Formula & Space group & Case & Functional & Remark & Result & lab value \\
\hline
Co2TiIn & P4/mmm & (001) surface plane & r²SCAN & - & surface energy 1.8 J/m² & - \\
Cu3Nb2N3S & P63/mmc & - & r2SCAN+rVV10 & - & magnetic moment 0.0 μB per atom & - \\
ScSb3S6 & Pnma & - & r2SCAN+rVV10 & - & magnetic moment 0.0 μB per atom & - \\
P2S7 & P-1 & - & r2SCAN+rVV10 & - & magnetic moment 0.0 μB per atom & - \\
Mg2NbN3 & Ccc2 & - & r²SCAN & - & magnetic moment 0.0 μB per atom & - \\
WCoBe & Imma & - & r²SCAN & - & magnetic moment 0.6 μB per atom & - \\
FeCoSb & F-43m & - & r²SCAN & - & volume 16 Å³ per atom & - \\
AgFeO(SeO3) & Pbca & - & r2SCAN+U+rVV10 & - & volume 12 Å³ per atom & - \\
LiCoPO4 & Pnma & - & HSE06 & - & volume 10 Å³ per atom & volume 10.15 Å³/atom (298 K, diffraction) \\
BiRuTcO6 & P312 & - & r²SCAN & - & density 7.24 g/cm³; energy above competing phases 46 meV/atom; cohesive energy 4.90 eV/atom & - \\
KSrTaTcO6 & Cmmm & - & r²SCAN & - & largest atomic moment 1.39 μB; lead of parallel spins over the best other order -390.6 meV per magnetic atom & - \\
BaCr2S5 & Fd-3m & (311) surface plane & r²SCAN & - & surface energy 0.3 J/m² & - \\
Hf4CoPd5Sn4 & P-42m & - & r²SCAN & - & density 11.15 g/cm³; energy above competing phases 89 meV/atom; cohesive energy 5.18 eV/atom; states at Fermi level 0.19 per eV per atom & - \\
Rb12GaGe4NbS18 & Cm & - & r2SCAN+rVV10 & - & formation energy -1.2 eV per atom & - \\
YRu3P4 & P-1 & spin-unpolarized & r2SCAN+rVV10 & - & density 6.99 g/cm³; cohesive energy 5.71 eV/atom; states at Fermi level 0.246 per eV per atom & - \\
wurtzite CuH & - & - & r²SCAN & - & magnetic moment 0.0 μB per atom & - \\
HfNbCu2 & R3m & - & r²SCAN & - & density 10.68 g/cm³; energy above competing phases 72 meV/atom; cohesive energy 5.21 eV/atom; states at Fermi level 0.91 per eV per atom & - \\
α-Cu2P2O7 & - & - & HSE06 & - & bulk modulus in HSE06 92 GPa; shear modulus in HSE06 48 GPa; Young's modulus in HSE06 123 GPa & - \\
Li4HgS3 & C2/m & - & HSEsol & - & volume 19 Å³ per atom & - \\
Cr2VO5 & Cc & - & r2SCAN+U & - & calculated least direct gap 0.79 eV & - \\
MgNi2Pd5 & P4/mmm & (112) surface plane & r²SCAN & - & surface energy 1.4 J/m² & - \\
CaZn2CoTe4 & R-3m & - & r²SCAN & - & volume 27 Å³ per atom & - \\
ScCo5Si2 & P4/mmm & - & PBEsol & - & bulk modulus 139 GPa & - \\
orthoferrite TmFeO3 & - & - & r2SCAN+U & 4f moments left out & magnetic moment 0.0 μB per atom & - \\